Fe7SnAl4 (space group P-3m1, No. 164) by MACE-MPA-0 (machine-learned potential) (remark: without LO-TO splitting) => highest optical phonon frequency at Γ 314 cm-1
Sc3InAl2N6 (space group Amm2) by PET-MAD-S 1.6 (machine-learned potential) (remark: without LO-TO splitting) => highest optical phonon frequency at Γ 677 cm-1
ScMnPd2 (space group P4/mmm) by PBEsol (remark: without LO-TO splitting) => highest optical phonon frequency at Γ 252 cm-1
Sr4Bi2Se (space group I4/mmm) by MACE-MPA-0 (machine-learned potential) (remark: without LO-TO splitting) => highest optical phonon frequency at Γ 234 cm-1
Hf2RuAl3 (space group P6_3/mmc, No. 194) by PBEsol (remark: without LO-TO splitting) => highest optical phonon frequency at Γ 497 cm-1
Ti3V2C3N2 (space group I4/mmm, No. 139) by PBEsol (remark: without LO-TO splitting) => highest optical phonon frequency at Γ 695 cm-1
Zr2IrPt3Si4 (space group P-4m2, No. 115) by PET-OMat-S (machine-learned potential) (remark: without LO-TO splitting) => highest optical phonon frequency at Γ 474 cm-1
cinnabar-type HgSe (space group P3_221, No. 154), under an applied pressure of 2 GPa by r²SCAN+D3(BJ) (remark: without LO-TO splitting) => highest optical phonon frequency at Γ 218 cm-1; vs observed: HgSe (F-43m) at ambient pressure: highest zone-centre phonon = 133 cm⁻¹ (90 K, Raman scattering)
C4H3BrN2 (space group P21/c), at 2 GPa by HSE06+D3(BJ) (remark: without LO-TO splitting) => highest optical phonon frequency at Γ 3216 cm-1
Co4CdIn3 (space group P4/mmm, No. 123) by PBEsol (remark: without LO-TO splitting) => highest optical phonon frequency at Γ 218 cm-1
Nb3ZrBi2P2 (space group P3m1, No. 156) by PET-OMat-S (machine-learned potential) (remark: without LO-TO splitting) => highest optical phonon frequency at Γ 402 cm-1
C28H16S2 (space group P21/c), at 1.5 GPa by rVV10 (remark: without LO-TO splitting) => highest optical phonon frequency at Γ 3200 cm-1
ScGaN2 (space group R-3m, No. 166) by r2SCAN (remark: without LO-TO splitting) => highest optical phonon frequency at Γ 657 cm-1
half-Heusler ZrPdPb (space group F-43m) by EAM (force field) (remark: without LO-TO splitting) => highest optical phonon frequency at Γ 140 cm-1
V2MoSi5C8 (space group R3m, No. 160) by PET-OMAD-S (machine-learned potential) (remark: without LO-TO splitting) => highest optical phonon frequency at Γ 838 cm-1
Ca4Ni4Pb (space group C2/m) by MACE-MPA-0 (machine-learned potential) (remark: without LO-TO splitting) => highest optical phonon frequency at Γ 215 cm-1
PtCuPS2 (space group Cmc21) by PBEsol (remark: without LO-TO splitting) => highest optical phonon frequency at Γ 471 cm-1
NaNCO (space group R3m, No. 160), under biaxial strain of +2.4% in the (0001) plane by PBEsol (remark: without LO-TO splitting) => highest optical phonon frequency at Γ 2255 cm-1
Pt2AgS4 (space group P2/m) by MACE-MPA-0 (machine-learned potential) (remark: without LO-TO splitting) => highest optical phonon frequency at Γ 360 cm-1
NaICl2 (space group P6_3/mmc, No. 194) by PBEsol (remark: without LO-TO splitting) => highest optical phonon frequency at Γ 291 cm-1
TaIr2In (space group P4/mmm, No. 123) by PET-OMat-S (machine-learned potential) (remark: without LO-TO splitting) => highest optical phonon frequency at Γ 196 cm-1
CsAuTeSe2 (space group C2/c, No. 15) by PET-OMat-S+D3(BJ) (machine-learned potential) (remark: without LO-TO splitting) => highest optical phonon frequency at Γ 224 cm-1
CaCuCl6 (space group R-3, No. 148) by SevenNet-0 (machine-learned potential) (remark: without LO-TO splitting) => highest optical phonon frequency at Γ 308 cm-1
HfZrTaTe6 (space group Cm) by rVV10 (remark: without LO-TO splitting) => highest optical phonon frequency at Γ 200 cm-1
Rh10SnGe5 (space group Pm, No. 6) by PET-OMAD-S (machine-learned potential) (remark: without LO-TO splitting) => highest optical phonon frequency at Γ 276 cm-1
Ba2Zr2N5 (space group P4/mmm, No. 123) by SevenNet-0 (machine-learned potential) (remark: without LO-TO splitting) => highest optical phonon frequency at Γ 688 cm-1
Sc3Ir2Hg3 (space group P-62m, No. 189) by MACE-MPA-0 (machine-learned potential) (remark: without LO-TO splitting) => highest optical phonon frequency at Γ 206 cm-1
CsCuGeF6 (space group P312, No. 149) by r2SCAN (remark: without LO-TO splitting) => highest optical phonon frequency at Γ 592 cm-1
BeMn3Te4 (space group P-4m2, No. 115) by SevenNet-0 (machine-learned potential) (remark: not the ground state; without LO-TO splitting) => highest optical phonon frequency at Γ 415 cm-1
As2Sb2Se3Te3 (space group Imm2, No. 44) by PET-OMat-S (machine-learned potential) (remark: without LO-TO splitting) => highest optical phonon frequency at Γ 176 cm-1
KCd2Zn2As3 (space group R-3m, No. 166) by MACE-MPA-0 (machine-learned potential) (remark: without LO-TO splitting) => highest optical phonon frequency at Γ 203 cm-1
Cu6InSn (space group P-6m2) by PET-OMAD-S (machine-learned potential) (remark: without LO-TO splitting) => highest optical phonon frequency at Γ 217 cm-1